First-principles data

According to PET-OMAD-S (machine-learned potential), NiSi2 in Fm-3m, #225 ((110) plane strained biaxially by -2.4%, remaining dimensions unchanged) has a strain energy Es of 17.74 meV/atom and an average of the two in-plane principal stresses (tension taken as positive) of -9.455 GPa.

Experiment gives unstrained KNbO3 (P4mm) a volume of 12.98 Å³/atom (diffraction). According to SCAN, rhombohedral KNbO3 in R3m (-1% biaxial strain in the (0001) plane) has a V/N of 12.8 Å^3/atom.

As measured, Bi (rhombohedral, R-3m) has a density of 9.8 g/cm³ (298 K). According to PBEsol, Bi in P6_3/mmc, #194 has a density ρ of 11.54 g cm⁻³, an average nearest-neighbour interatomic distance of 3.456 Å, a lattice parameter a of 3.526 Å, a unit-cell edge length c of 5.585 Å and a minimum distance from Bi to any other atom of 3.456 Å.

At the PBEsol level, Sc2InAlN4 in P2/m shows a Hill shear modulus of 129.6 GPa, a Hill-averaged Young's modulus of 323.1 GPa, a Hill-averaged Poisson ratio of 0.246, an isotropic aggregate VP of 8.377 km/s and a S-wave velocity of the polycrystalline material of 4.859 km/s.

According to LDA, ZrGeO4 in Cmmm has a lattice parameter a of 6.492 Å, a length of lattice vector b of 6.627 Å, a unit-cell edge length c of 3.041 Å, a density ρ of 5.784 g cm⁻³ and an average nearest-neighbour interatomic distance of 1.927 Å.

At the PBE level, YSb5O12 in R-3m, #166 (remark: doubtful: it includes the strain energy of another functional's geometry) shows a formation energy of -1.43 eV per atom.

At the PBE+U level, Rb3NaV2O7 in C222_1, #20 shows a V/N of 19.7 Å^3/atom.

According to PBEsol, hcp Co in P63/mmc (-1.2% biaxial strain in the (0001) plane) has a lattice strain perpendicular to the (0001) planes of 0.675 %.

At the vdW-DF-cx level, β-InSe shows a V/N of 30.0 Å^3/atom.

According to PBE0@PBE, HfGeZr2Se8 in P-42m, #111 has a calculated bandgap energy of 1.48 eV.

Experimentally, In0.4Ga0.6P (alloy, F-43m) has a band gap of 1.85 eV (approximate; 30-35 nm film made by In ion implantation of GaP(111) and annealing). According to r2SCAN, ordered In0.4Ga0.6P in R3m, #160 has a calculated minimum direct energy gap of 1.226 eV.

According to r2SCAN, ordered K0.5Na0.5Br in P-3m1, #164 has a hole conductivity effective mass (directional harmonic mean) of 1.200 m0.